AFQMC on the volume (with the RPA's size correction and r2SCAN's curve) gives B4 Ga1 N1 O6 (P6$_3$mc) an AFQMC equilibrium volume of 7.81 Å³/atom and a B$_{AFQMC}$ of 275 GPa.

r2SCAN+U predicts that Mo3 O6 V1 (Pc) has an enthalpy of formation of -2.06 eV per atom.

r2SCAN+rVV10 predicts that Ca(OH)Cl (P63mc) has a volume of 15.6 Å³/atom.

a study of an altermagnet's splitting in HSE06 (with r2SCAN's k-mesh correction) predicts that ε-iron(III) oxide-hydroxide (Pmn2$_1$) has an average altermagnetic spin splitting (HSE06) of 0.106 eV.

GGA-PBE predicts that silicon dioxide (SiO$_2$) (C2) has a magnetic moment per atom of 0.00 μ_B/atom.

r2SCAN+rVV10 predicts that H1 La1 Mn2 O6 (Cm) has a volume of 11.0 Å³/atom.

r²SCAN predicts that Br8 Li6 Pd1 (Fm$\bar{3}$m) has a magnetic moment per atom of 0.00 μ_B/atom.

PBE0 gives Ba5 F29 Ni5 (P1) an E$_g$^PBE0 of 4.27 eV.

HSE gives BiCuOTe (P4/nmm) an enthalpy of formation of -0.58 eV per atom.

r2SCAN+rVV10 predicts that Ga4 P5 Tl1 (I$\bar{4}$) has a density ρ of 4.98 g cm⁻³, an energy above the convex hull of competing phases of 53 meV per atom and an E$_{coh}$ per atom of 3.59 eV per atom.

PBEsol+DMFT at 600 K, paramagnetic gives CaMn4Fe3O12 (Im-3) (double counting: following, kelvin: 600) a band gap of the paramagnetic state from DMFT of 0.0 eV and a DMFT long-time local moment along one axis in the paramagnetic state, maximum over sites of 4.7 μB.

r2SCAN+rVV10 gives Cu1 Eu1 Lu1 Se3 (Cmcm) a calculated smallest direct band-gap energy E$_g$,dir of 0.23 eV.

HSEsol gives ordered KMg$_{0.5}$Cd$_{0.5}$As (Ibam) a calculated bandgap of 1.32 eV.

r²SCAN gives tricopper antimonide (Cu$_3$Sb) (Fm$\bar{3}$m) an enthalpy of formation of 0.21 eV per atom. In the lab, Cu3Sb (phase not stated) shows a formation enthalpy of -2.5 kcal/mol (298 K).

r²SCAN predicts that F6 Ge1 Pb1 (R$\bar{3}$m) has a calculated bandgap of 6.17 eV.

GGA-PBE gives Au5 Tm2 (C2/m) a volume of 20.1 Å³/atom.

GGA-PBE gives Mg3 Nd1 (Fm$\bar{3}$m) a bulk elastic modulus of 39 GPa.

HSE gives monoclinic double perovskite Sr$_2$MnTeO$_6$ a maximum local moment m$_{max}$ of 4.22 μB, a saturation magnetization of 0.00 T and a ferromagnetic stabilization energy relative to the lowest competing magnetic order of -20 meV per magnetic atom.

HSE predicts that Ba2ScAlTe2Se3 (Cmc21) has a calculated bandgap of 1.56 eV.

HSE predicts that Ca3SnH2 (Cmcm) has a calculated bandgap of 0.55 eV.

r²SCAN gives Be2 Ga2 Lu1 Sc1 (P3m1) an elastic shear modulus of 85.2 GPa and a Young's modulus of 196 GPa.

r2SCAN+U gives Fe5 O8 Zn1 (F$\bar{4}$3m) a magnetic moment per atom of 1.14 μ_B/atom. Experiment gives Zn0.5Fe2.5O4 (alloy, spinel, Fd-3m) a saturation moment per atom of 0.829 μB.

r2SCAN+rVV10 predicts that Ag1 Bi2 Cl3 O2 (I4/mmm) has a volume of 19.9 Å³/atom.

r2SCAN+U gives Cd2 Cr2 O5 (C2/m) a maximum local moment m$_{max}$ of 2.45 μB, a saturation magnetization of 0.00 T and a ferromagnetic stabilization energy relative to the lowest competing magnetic order of -6 meV per magnetic atom.

r2SCAN0 gives LuAlF6 (R-3) a volume of 14.4 Å³/atom.

r2SCAN+rVV10 gives ordered MnI$_{0.5}$Br$_{0.5}$Cl (R3m) a magnetic moment per atom of 0.00 μ_B/atom.

HSE predicts that TlW6Br9Cl4 (Imm2) has a calculated bandgap of 2.92 eV.

r2SCAN+rVV10 gives AgGaSi2As4 (I-4) a calculated bandgap of 0.57 eV.

HSE gives Al1 Ge1 Te1 (P$\bar{3}$m1) a calculated bandgap of 1.25 eV.

r2SCAN+rVV10 predicts that O10 Pb2 Rb1 Ta3 (P4/mmm) has a calculated bandgap of 2.39 eV.

GGA-PBE predicts that CaMg2Bi2 (P-3m1) has a volume of 30.7 Å³/atom. In experiments on CaMg2Bi2 (P-3m1), the volume is 29.57 Å³/atom (173 K, diffraction).

r2SCANh predicts that Cu1 F6 K2 Mo1 (P$\bar{3}$m1) has a maximum local moment m$_{max}$ of 1.66 μB, a saturation magnetization of 0.00 T and a ferromagnetic stabilization energy relative to the lowest competing magnetic order of -9 meV per magnetic atom.